First-principles data

| Crystal | Symmetry | System | Functional | Remark | Result | observed |
|---|---|---|---|---|---|---|
| InGaAl3Sb5 | Cm, no. 8 | tin incorporated on the antimony sublattice (next to 3 Al and 1 In), 10% Sn doping | DFT-HSE06 | - | computed widest band gap in the vicinity of the Fermi level 0.954 eV; computed energy separation between the highest filled and lowest empty states 0.000 eV | - |
| Zn2Mo3O8 | P63mc, no. 186 | vanadium incorporated on the zinc sublattice (4-fold site), 1 out of 4 | DFT-HSE06 | doubtful: the moment doesn't fit the electron count, so bands are partly filled on this k-mesh | computed widest band gap in the vicinity of the Fermi level 0.518 eV; computed energy separation between the highest filled and lowest empty states 0.000 eV; net spin magnetisation per cell 1.125 Bohr magnetons; largest on-site spin moment 1.781 Bohr magnetons | undoped Zn2Mo3O8 (polar hexagonal A2Mo3O8 (kamiokite type), P63mc): band gap 1.75 eV (single crystal, optical transmittance) |
| Ba2LaTaO6 | C2/m, no. 12 | hafnium incorporated on the lanthanum sublattice, 1 out of 4 | mTASK | doubtful | computed widest band gap in the vicinity of the Fermi level 4.207 eV | - |
| Al3PSb2 | Pm | As substituting for Sb (site 4 of 4), 1 in 16 | DFT-r2SCAN | - | computed widest band gap in the vicinity of the Fermi level 1.003 eV; computed energy separation between the highest filled and lowest empty states 1.003 eV | - |
| Ga7AlP8 | R3m, no. 160 | silicon incorporated on the gallium sublattice (site 1 of 7), 1 out of 21 | DFT-HSE06 | doubtful: the cell isn't fully relaxed | computed widest band gap in the vicinity of the Fermi level 2.051 eV; computed energy separation between the highest filled and lowest empty states 0.000 eV | - |
| In2GaAlTe4 | I-42m, no. 121 | neutral gallium self-interstitial, 32-atom supercell | DFT-HSE06 | - | computed widest band gap in the vicinity of the Fermi level 0.223 eV; computed energy separation between the highest filled and lowest empty states 0.000 eV | - |
| MnGa2S3Te | P1 | - | DFT-HSE06 | - | computed widest band gap in the vicinity of the Fermi level 2.530 eV; computed energy separation between the highest filled and lowest empty states 2.530 eV; largest on-site spin moment 4.457 Bohr magnetons | - |
| In4P3As | P3m1 | - | DFT-HSE06 | - | computed widest band gap in the vicinity of the Fermi level 1.031 eV; computed energy separation between the highest filled and lowest empty states 1.031 eV | - |
| SrCaMo2O8 | I-4m2, no. 119 | - | RS-DDH | - | computed widest band gap in the vicinity of the Fermi level 6.892 eV; computed energy separation between the highest filled and lowest empty states 6.892 eV | - |
| InAlPSb | Pmc21, no. 26 | silicon incorporated on the antimony sublattice, 1 out of 8 | DFT-HSE06 | - | computed widest band gap in the vicinity of the Fermi level 0.762 eV; computed energy separation between the highest filled and lowest empty states 0.000 eV | - |
| YInAl4N6 | Cm, no. 8 | germanium incorporated on the aluminum sublattice (site 1 of 2), 1 out of 12 | DFT-PBEsol | - | computed widest band gap in the vicinity of the Fermi level 2.273 eV; computed energy separation between the highest filled and lowest empty states 0.000 eV | - |
| Al7As6Sb | R3m, no. 160 | - | PBE0-1/3 | - | computed widest band gap in the vicinity of the Fermi level 2.264 eV; computed energy separation between the highest filled and lowest empty states 2.264 eV | - |
| Mg2Zn6S7Se | P3m1, no. 156 | - | DD-PBE0 | - | computed widest band gap in the vicinity of the Fermi level 3.099 eV; computed energy separation between the highest filled and lowest empty states 3.099 eV | - |
| Ga2Al2As3Sb | Cm, no. 8 | neutral gallium vacancy (site 1 of 4), 48-atom supercell | revM06 | doubtful | computed widest band gap in the vicinity of the Fermi level 0.301 eV; net spin magnetisation per cell 1 Bohr magnetons | - |
| ZnIn2SnO6 | R3, no. 146 | germanium incorporated on the tin sublattice, 1 out of 7 | DFT-PBEsol | - | computed widest band gap in the vicinity of the Fermi level 1.189 eV; computed energy separation between the highest filled and lowest empty states 1.189 eV | - |
| BiTeO4 | Cc, no. 9 | neutral bismuth-on-tellurium antisite (6-fold site), 24-atom supercell | DFT-HSE06 | - | computed widest band gap in the vicinity of the Fermi level 2.139 eV; computed energy separation between the highest filled and lowest empty states 0.000 eV | - |
| BaZrO3 | I4/mcm | Hf substituting for Zr, 1 in 8 | evGW@r2SCAN | - | computed widest band gap in the vicinity of the Fermi level 4.899 eV; computed energy separation between the highest filled and lowest empty states 4.899 eV | undoped BaZrO3 (perovskite, Pm-3m): band gap 5.0 eV (powder, optical spectroscopy) |
| CaCu3O4 | Cmmm | Ba substituting for Ca, 1 in 4 | r2SCAN+D3(BJ) | - | computed widest band gap in the vicinity of the Fermi level 0.323 eV; computed energy separation between the highest filled and lowest empty states 0.323 eV | - |
| K2NiF4-type Ca2SiO4 | I4/mmm | Pd substituting for Si, 1 in 5 | GW (G0W0 from r2SCAN) | - | computed widest band gap in the vicinity of the Fermi level 4.222 eV; computed energy separation between the highest filled and lowest empty states 4.222 eV | - |
| molybdenum oxytrichloride | P21/c, no. 14 | neutral chlorine vacancy (site 2 of 3), 40-atom supercell | r2SCAN+rVV10 | - | computed widest band gap in the vicinity of the Fermi level 1.163 eV; computed energy separation between the highest filled and lowest empty states 1.163 eV | - |
| MgAl2Se4 | I-42m, no. 121 | tellurium incorporated on the selenium sublattice, 1 out of 20 | DD-r2SCANH | - | computed widest band gap in the vicinity of the Fermi level 3.532 eV; computed energy separation between the highest filled and lowest empty states 3.532 eV | - |
| SrIr2P2 | P32, no. 145 | ruthenium incorporated on the iridium sublattice (site 1 of 2), 1 out of 18 | DFT-HSE06 | - | computed widest band gap in the vicinity of the Fermi level 0.562 eV; computed energy separation between the highest filled and lowest empty states 0.000 eV | - |
| zinc telluride | R-3m, no. 166 | neutral zinc vacancy, 28-atom supercell | DD-r2SCANH | - | computed widest band gap in the vicinity of the Fermi level 1.536 eV; largest on-site spin moment 0.185 Bohr magnetons | undoped ZnTe (F-43m): band gap 2.3 eV (bulk) |
| InAl4N5 | Imm2 | neutral N vacancy (next to 3 Al and 1 In), 50-atom cell | DFT-HSE06 | - | computed widest band gap in the vicinity of the Fermi level 2.433 eV; computed energy separation between the highest filled and lowest empty states 0.904 eV; net spin magnetisation per cell 1 Bohr magnetons; largest on-site spin moment 0.068 Bohr magnetons | Al0.8In0.2N (alloy, P63mc): band gap 4.24 eV (film, along c, 300 K, spectroscopic ellipsometry) |
| Y6RuI10 | P-1, no. 2 | neutral iodine self-interstitial, 34-atom supercell | DFT (LDA) | - | computed widest band gap in the vicinity of the Fermi level 1.161 eV; computed energy separation between the highest filled and lowest empty states 0.000 eV | - |
| orthorhombic AgCNS | Pnnm, no. 58 | - | DFT-HSE06 | - | computed widest band gap in the vicinity of the Fermi level 3.472 eV; computed energy separation between the highest filled and lowest empty states 3.472 eV | AgCNS (C2/c): band gap 3.4 eV (powder, nanostructure, diffuse reflectance) |
| theta-alumina | - | germanium incorporated on the aluminum sublattice (6-fold site), 1 out of 12 | DFT-r2SCAN | - | computed widest band gap in the vicinity of the Fermi level 2.961 eV; computed energy separation between the highest filled and lowest empty states 0.584 eV | undoped Al2O3 (θ, C2/m): band gap 7.4 eV |
| RaI4 | P-1, no. 2 | tellurium incorporated on the iodine sublattice (site 2 of 4), 1 out of 24 | DFT-HSE06 | doubtful: the cells may differ in a second way, such as a distortion that only some of them made, so their differences needn't come from the stated change | computed widest band gap in the vicinity of the Fermi level 1.573 eV; computed energy separation between the highest filled and lowest empty states 1.573 eV | - |
| CdS | R3m | - | DFT (LDA) | - | computed widest band gap in the vicinity of the Fermi level 0.883 eV; computed energy separation between the highest filled and lowest empty states 0.883 eV | CdS (P63mc): band gap 2.4 eV (bulk) |
| AgNCO | P21/m, no. 11 | magnesium incorporated on the silver sublattice, 1 out of 8 | TASK | - | computed widest band gap in the vicinity of the Fermi level 2.472 eV; computed energy separation between the highest filled and lowest empty states 0.000 eV | - |
| BaH2Cu3V2O10 | C2/m | - | DFT-HSE06 | not the ground state; doubtful | computed widest band gap in the vicinity of the Fermi level 3.074 eV | - |
| Mg2AgO6I | R3, no. 146 | neutral silver vacancy, 40-atom supercell | DFT-PBEsol | - | computed widest band gap in the vicinity of the Fermi level 0.892 eV; computed energy separation between the highest filled and lowest empty states 0.000 eV | - |